Simulation summary

With PBE+D3(BJ), we obtain for HfSeTe [P2/m] (-2.4% uniaxial strain along [100]) (remark: without LO-TO splitting) an ω_max(Γ) of 205 cm⁻¹.
With DFT-PBEsol, we obtain for cubic trilithium bismuthide [Fm-3m, no. 225] (-0.75% [111] uniaxial strain) (remark: without LO-TO splitting) an ω_max(Γ) of 332 cm⁻¹.
With PET-OMat-S (machine-learned potential), we obtain for LiAgSnNi3O8 [R3m] (remark: without LO-TO splitting) an ω_max(Γ) of 596 cm⁻¹.
Calculations on Nb4LiO5F [P4/mmm, no. 123] with SevenNet-l3i5 (machine-learned potential) (remark: without LO-TO splitting) yield an ω_max(Γ) of 601 cm⁻¹.
Calculations on PbAgCa2 [Amm2, no. 38] with DFT-PBE (remark: without LO-TO splitting) yield an ω_max(Γ) of 177 cm⁻¹.
With DFT (LDA), we obtain for wurtzite boron nitride (under uniaxial strain of +2% in the [1-100] direction, other dimensions fixed) (remark: without LO-TO splitting) an ω_max(Γ) of 1120 cm⁻¹. As measured, unstrained BN (hexagonal, P63/mmc) has a highest zone-centre phonon of 1370 cm⁻¹ (Lorentz oscillator parameters from literature infrared data).
Calculations on SnSi4C5 [P3m1] with PET-OMat-S (machine-learned potential) (remark: without LO-TO splitting) yield an ω_max(Γ) of 905 cm⁻¹.
With PET-MAD-S 1.6 (machine-learned potential), we obtain for C40 tungsten silicide (biaxially strained by -1% in the (11-20) plane) (remark: without LO-TO splitting) an ω_max(Γ) of 446 cm⁻¹. Measurements on WSi2 (I4/mmm) find a highest zone-centre phonon of 450 cm⁻¹ (film, Raman scattering).
With PBE+D3(BJ), we obtain for lithium formate monohydrate (LiCH3O3) (biaxially strained by -1.5% in the (001) plane) (remark: without LO-TO splitting) an ω_max(Γ) of 3396 cm⁻¹.
Calculations on rutile tin(IV) oxide (biaxially strained by +1.2% in the (110) plane) with rigid-ion Morse (force field) (remark: without LO-TO splitting) yield an ω_max(Γ) of 838 cm⁻¹. In experiments on unstrained SnO2 (rutile, P42/mnm), the highest zone-centre phonon is 777 cm⁻¹ (single crystal, B2g mode).
Calculations on BiAuSr [P6_3/mmc, no. 194] (biaxially strained by +1% in the (10-10) plane) with DFT-PBE (remark: without LO-TO splitting) yield an ω_max(Γ) of 117 cm⁻¹.
With PET-MAD-S 1.6 (machine-learned potential), we obtain for AlGaSb2 [R3m, no. 160] (biaxially strained by -1% in the (0001) plane) (remark: without LO-TO splitting) an ω_max(Γ) of 320 cm⁻¹.